{"compound": "InGaO3", "space_group": "R3c", "system": "-1% biaxial strain in the (10-10) plane", "method": "MACE-MPA-0 (machine-learned potential)", "average volume per atom [A^3/atom]": 11, "measured": "unstrained InGaO3 (P63/mmc): volume = 11.42 Å³/atom (diffraction)"}
{"compound": "MoSi3C4", "space_group": "Cm", "method": "MACE-MPA-0 (machine-learned potential)", "compression modulus [GPa]": 186}
{"compound": "rock-salt germanium monosulfide", "space_group": "Fm-3m", "method": "SevenNet-0 (machine-learned potential)", "G_Hill [GPa]": 26.77, "VRH Young's modulus [GPa]": 69.11, "second-order elastic constant C11 [GPa]": 167.6, "second-order elastic constant C12 [GPa]": -1.14, "second-order elastic constant C44 [GPa]": 9.19, "ν_VRH": 0.291}
{"compound": "Ti3HfO8", "space_group": "Cmmm", "method": "DFT-r2SCAN", "remark": "doubtful", "electron effective mass [m_0]": 0.94}
{"compound": "Sn6SSe2Te3", "space_group": "C2/m", "method": "DFT-PBE", "density ρ [g/cc]": 6.000, "mean NN distance [angstrom]": 3.031, "cell parameter a [angstrom]": 7.587, "b lattice parameter [angstrom]": 13.15, "cell length c [angstrom]": 7.565, "conventional unit-cell parameter β [deg]": 109.6}
{"compound": "aluminum arsenide", "space_group": "Pa-3", "method": "DFT-PBEsol", "compression modulus [GPa]": 72, "measured": "AlAs (zincblende, F-43m): bulk modulus = 77 GPa"}
{"compound": "wurtzite MgO", "space_group": "P63mc", "method": "GW (G0W0@LDA)", "calculated E_g^dir [eV]": 5.999, "measured": "MgO (rocksalt, Fm-3m): band gap = 7.77 eV (300 K)"}
{"compound": "Cu2CdSnO4", "space_group": "P-3m1", "system": "-0.8% biaxial strain in the (11-20) plane", "method": "MACE-MPA-0 (machine-learned potential)", "average volume per atom [A^3/atom]": 15}